Computed values

| Crystal | Symmetry | System | Theory | Remark | Volume [Å³/atom] | measured |
|---|---|---|---|---|---|---|
| bismuth oxyselenide (Bi₂O₂Se) | I4/mmm, #139 | ε_[100] = -0.8%, uniaxial | HSE06 | - | 18 | unstrained Bi2O2Se (I4/mmm): volume = 18.49 Å³/atom (diffraction) |
| MgMnNi2N | P4/mmm | - | LAK | doubtful | 12 | - |
| Nb₃W₂Mo₃ | Immm, #71 | -2% (001) biaxial strain | PET-OMat-S (machine-learned potential) | - | 16 | - |
| tetragonal strontium titanium oxide | I4/mcm, #140 | -2% (001) biaxial strain | PBEsol | - | 12 | unstrained SrTiO3 (I4/mcm): volume = 11.84 Å³/atom (diffraction) |
| Pd₃Ni₃GeSi₅ | P4mm, #99 | - | PBEsol | - | 13 | - |
| Na4BaAs2 | R-3m | - | PBEsol | - | 27 | - |
| Au₄CuBi₄ | I-42m, #121 | P = 2 GPa | PBEsol | - | 23 | - |
| GaAl₇P₂As₆ | Pm, #6 | +2% (100) biaxial strain | PET-MAD-S 1.6+D3(BJ) (machine-learned potential) | - | 22 | - |